Computed values

crystal	symmetry	method	formation energy [eV per atom]	experimental value
ordered Ba3Sb0.5P1.5	No. 11	r2SCAN+rVV10	-1.25	-
MoSi2-type FeAl2	I4/mmm	r2SCAN meta-GGA	-0.26	FeAl2 (P-1): formation enthalpy = -18.9 kcal/mol, or -0.273 eV/atom (298 K)
chalcopyrite As2MgSi	-	r2SCAN+rVV10	-0.41	-
Ba4Te2I3	Immm	r2SCAN meta-GGA	-2.00	-
BaMg5Sn2	Immm	r2SCAN meta-GGA	-0.34	-
RbOCN	Ima2	r2SCAN meta-GGA	-1.08	-
ordered In0.25Al0.75P	No. 215	r2SCAN+rVV10	-0.62	-
CaH12Sr6	No. 148	r2SCAN meta-GGA	-0.57	-
ordered TiGe0.125Si0.875	No. 2	r2SCAN meta-GGA	-0.77	-
AgHf4Zn	No. 123	r2SCAN meta-GGA	-0.15	-
CoCuSc2Sn2	No. 26	r2SCAN meta-GGA	-0.47	-
Hf3S	Cmcm	r2SCAN meta-GGA	-0.78	-
AsBaFZn	No. 129	r2SCAN meta-GGA	-2.12	-
m-O2Zr	-	r2SCAN meta-GGA	-3.74	formation enthalpy = -258.2 kcal/mol (baddeleyite)
GeS4Zn2	No. 82	r2SCAN meta-GGA	-0.71	-
Sc3TiN4	Cmmm	r2SCAN meta-GGA	-2.12	-
Fe3GaZr2	No. 194	r2SCAN meta-GGA	-0.33	-
AlCDyO	No. 186	r2SCAN meta-GGA	-1.86	-
FLuO3Se	No. 11	r2SCAN+rVV10	-2.57	-
Fe4Pt	I4/m	r2SCAN meta-GGA	-0.17	-
Hf6Zn6N	Fd-3m	r2SCAN meta-GGA	-0.55	-
FeGa3	No. 136	r2SCAN meta-GGA	-0.10	formation enthalpy = -99.2 kJ/mol (powder, 298 K, direct synthesis calorimetry)
SiTeTh	No. 139	r2SCAN+rVV10	-1.02	-
La2SiO5	P21/c	r2SCAN meta-GGA	-3.60	-